Computed values

Crystal, Symmetry, Case, measured, Method, Remark, Result
rhombohedral cadmium(II) sulfide, "R3m, rhombohedral", -, "CdS (phase not stated): band gap = 2.42 eV (direct, bulk)", SG4, -, computed E_gap 1.15 eV
monoclinic Ge1 K2 Na2 O4, "C2/m, monoclinic", -, -, GGA-PBEsol, -, computed E_gap 0.93 eV
Ti2SnN, R3m, -, -, GGA-PBEsol, doubtful, ρλ along the c-axis 29.87 10⁻¹⁶ Ω m²
Cu6InSn, Fm-3m, -, -, WC, doubtful: it includes the strain energy of another functional's geometry, ΔEf 0.03 eV per atom
rhombohedral Cu3 K1 Li2 P2, "R-3m, rhombohedral", -, -, PET-OMAD-S (machine-learned potential), -, incompressibility 42 GPa
cubic Co2 Li1 Si1, "Fm-3m, cubic", -, -, GGA-PBEsol, without LO-TO splitting, maximum zone-center phonon frequency (no LO-TO splitting) 554 1/cm
SrCd4Se2S3, Immm, -, -, PET-OMAD-S (machine-learned potential), -, V/N 22.1 Å³ per atom
Zn4SeS3, P-43m, -, -, r²SCAN, -, V/N 20.3 Å³ per atom
TaWRu4Ir2, C2/m, -, -, GGA-PBEsol, -, electron-phonon resistivity at 300 K 10.4 μΩ-cm
SrCaCuGa, R3m, -, -, optB86b-vdW, doubtful: it includes the strain energy of another functional's geometry, ΔEf -0.26 eV per atom
orthorhombic Rh1 W1, "Pmma, orthorhombic", -, -, optB88-vdW, -, mean density of states in a window of roughly ±0.2 eV centred on EF 0.726 states/eV per atom; average vF 5.283 10⁵ m/s
Pt2SeS, Fmmm, -, -, r²SCAN, -, ΔEf -0.45 eV per atom
tetragonal Nb1 Sb1 Ti1, "I4/mmm, tetragonal", -, -, GGA-PBEsol, -, V/N 19.0 Å³ per atom
tetragonal Cu2 Ga1 In1 Te4, "I-42m, tetragonal", (001) plane strained biaxially by +0.5%, "Cu2 Ga1 In1 Te4 (alloy, I-42d): band gap = 1.27 eV (film, optical absorption)", r²SCAN0, -, computed minimum vertical band gap 1.556 eV
trigonal Al1 In2 N3, "P3m1, trigonal", uniaxial [0001] strain of -1.5%, -, r²SCAN, -, V/N 13.7 Å³ per atom
V3Mo2Pd, P4/mmm, -, -, PET-MAD-S 1.6 (machine-learned potential), without LO-TO splitting, maximum zone-center phonon frequency (no LO-TO splitting) 279 1/cm